Computed values

| Crystal | Symmetry | System | Functional | Remark | Result | observed |
|---|---|---|---|---|---|---|
| Cu2CdPbSeS3 | No. 1 | - | DFT-LDA | - | density of states within about 0.2 eV of the Fermi level 0.329 states/eV per atom | - |
| C4H2N2S4 | No. 14 | P = 4.5 GPa | r2SCAN+rVV10 | - | volume 12.2 Å³ per atom | - |
| Zr4N4AtI3 | No. 38 | - | r2SCAN+D3(BJ) | - | volume 24.6 Å³ per atom | - |
| MoFe3 | No. 63 | - | DFT-LDA | - | calculated band gap 0.00 eV | - |
| ordered SnTaS0.5Se3.5 | No. 156 | under biaxial strain of -1.6% in the (0001) plane | rev-vdW-DF2 | - | density of states within about 0.4 eV of the Fermi level 0.358 states/eV per atom; energy relative to the unstrained cell 5.750 meV/atom; mean in-plane stress, positive in tension -2.465 GPa | - |
| InGaAl8As4P6 | Pm | +1.5% biaxial strain in the (001) plane | HSE06 hybrid DFT | - | volume 22.3 Å³ per atom | - |
| Mn2CuF6 | P42/mnm | - | r2SCAN meta-GGA | - | magnetic moment 1.00 μB per atom | - |
| Mg2TaN3 | No. 15 | uniaxially strained by +0.75% along [010] | DD-RSH-CAM | - | calculated smallest direct gap 3.889 eV | - |
| Sn3C2 | No. 119 | - | HSE06 hybrid DFT | doubtful | density of states within about 0.2 eV of the Fermi level 0.211 states/eV per atom | - |
| ScNbInC | P-3m1 | - | r2SCAN meta-GGA | - | volume 17.0 Å³ per atom | - |
| Pu2Fe | P-62m | - | DFT (PBEsol) | doubtful | density 15.65 g/cm³; mean distance to the nearest neighbour 2.762 Å; lattice constant a 7.350 Å; lattice constant c 3.700 Å | - |
| YInCu2Te4 | P2/m | - | HSE06 hybrid DFT | - | onset of strong absorption (10 per μm) 1.748 eV; reflectance at 589 nm 36.65 %; refractive index at 589 nm 3.897; extinction coefficient at 589 nm 0.790; refractive index at 193 nm 1.668; extinction coefficient at 193 nm 2.207 | - |
| Cu3N | No. 221 | sheared by +5.4% between the [001] and [110] axes | GAM | - | calculated smallest direct gap 1.207 eV | Cu3N (Pm-3m): smallest direct gap 1.77 eV (direct Tauc gap, N-rich film sputtered in N2+Ar at 3.5 Pa, surface oxidised, transmission) |
| CrS2 | No. 227 | - | DFT-LDA | - | magnetic moment 0.67 μB per atom | - |
| rock-salt InAs | No. 225 | P = 1 GPa | DFT (PBEsol) | - | volume 22.3 Å³ per atom | InAs (F-43m) at ambient pressure: volume 27.79 Å³/atom (diffraction) |
| W2Ir4CuNi | No. 129 | - | DFT-LDA | - | density of states within about 0.4 eV of the Fermi level 0.687 states/eV per atom | - |